Simulation summary

According to HSE06, calcium sulfate (F-43m, no. 216) (-2% uniaxial strain along [111]) has a calculated Eg of 6.56 eV.
At the rSCAN level, KBiRu2O6 (Imm2) (-3% uniaxial strain along [001]) shows a net magnetization of 0.40 μB/atom.
According to MS2, AlScP2 (P3m1, no. 156) has an average volume per atom of 23.4 Å^3/atom.
At the PBE level, Mn2SeTe (R3m, no. 160) (spins alternating (10-10) planes) shows a max. atomic spin moment ms of 4.025 μ_B.
According to r²SCAN, Zn2MgSe3 (Imm2, no. 44) (+4.5% uniaxial strain along [001]) has a conduction-band effective mass of 0.15 mₑ.
At the LDA level, RbTaO3 (Pm-3m) shows a calculated direct gap Eg,dir of 2.478 eV.
According to LDA, CsKHCl (P4mm) (+2.4% uniaxial strain along [001]) has a calculated direct gap Eg,dir of 2.991 eV.
At the PBEsol level, Ca2Sr2As2O (Cmm2, no. 35) (-1% biaxial strain in the (100) plane) shows an average volume per atom of 24.2 Å^3/atom.
At the rSCAN level, TiHfSi2 (Pmn2_1, no. 31) shows a calculated Eg of 0.00 eV.
According to PBE, Ga2InSb3 (P3m1, no. 156) has an enthalpy of formation of -0.13 eV per atom.
At the PBEsol level, titanium nitride (Fm-3m, no. 225) (on the lattice of HfN) shows a DOS within ~0.2 eV of EF of 0.568 states/eV per atom and a ⟨vF⟩ of 5.620 10⁵ m/s.
According to LDA, TlLi2CuS2 (P-6m2) has a DOS within ~0.2 eV of EF of 0.149 states/eV per atom.
According to PET-OMat-S (machine-learned potential), WTaN2 (P3m1, no. 156) (+3% biaxial strain in the (11-20) plane) has a strain energy per atom of 24.02 meV per atom and an avg. in-plane stress (+ = tension) of 10.64 GPa.
According to PBEsol, YGa2 (P6/mmm) has an enthalpy of formation of -0.72 eV per atom. Measurements on YGa2 (P6/mmm) find a formation enthalpy of -204 kJ/mol (give or take 0.024, by direct synthesis calorimetry).
At the MACE-MPA-0 (machine-learned potential) level, MnFePtNi9 (P3m1) (-2.4% biaxial strain in the (0001) plane, other dimensions held) shows a strain energy per atom of 23.32 meV per atom and an avg. in-plane stress (+ = tension) of -14.44 GPa.
According to PBEsol, SnSi6C7 (R3m, no. 160) (-2.4% uniaxial strain along [0001]) has an average volume per atom of 10.9 Å^3/atom.
At the PBE level, InNi6Si6 (P6/mmm, no. 191) shows an average volume per atom of 12.7 Å^3/atom.
According to PBEsol, Sn2Ag3Ni3 (Pm, no. 6) (+3% biaxial strain in the (001) plane, other dimensions held) has a DOS within ~0.2 eV of EF of 0.548 states/eV per atom, a strain energy per atom of 22.66 meV per atom and an avg. in-plane stress (+ = tension) of 7.231 GPa.
At the r²SCAN level, Co4RuSi10 (Immm, no. 71) (+1.5% biaxial strain in the (001) plane, other dimensions held) shows a DOS within ~0.4 eV of EF of 0.406 states/eV per atom.
At the PBEsol level, Pb4GeSeTe4 (R3m) (+1.6% biaxial strain in the (0001) plane, other dimensions held) shows a strain energy per atom of 4.550 meV per atom and an avg. in-plane stress (+ = tension) of 1.505 GPa.
At the PET-OMat-S (machine-learned potential) level, MoVF6Cl2 (Fm-3m) (remark: not the ground state) shows an average volume per atom of 14.2 Å^3/atom.
According to PET-OMat-S (machine-learned potential), HfTiSi4 (Amm2) has a G_VRH of 88.53 GPa and a modulus of elasticity (Hill average) of 215.7 GPa.
At the PET-OMat-S (machine-learned potential) level, NbSiBi (P4/nmm) shows an elastic tensor component C44 of 96.31 GPa, a ν (Hill average) of 0.222, a longitudinal sound speed in the polycrystalline material of 4.793 km s⁻¹, an isotropic aggregate VS of 2.864 km s⁻¹ and a Debye temperature ΘD from the average sound velocity of 348.1 K.
According to PBEsol, VSi (Fm-3m, no. 225) has a density of states at the Fermi energy of 0.985 states/eV per atom, a ⟨vF⟩ of 3.654 10⁵ m/s, an elastic tensor component C11 of 340.0 GPa, an elastic tensor component C12 of 55.09 GPa and an elastic tensor component C44 of -5.99 GPa.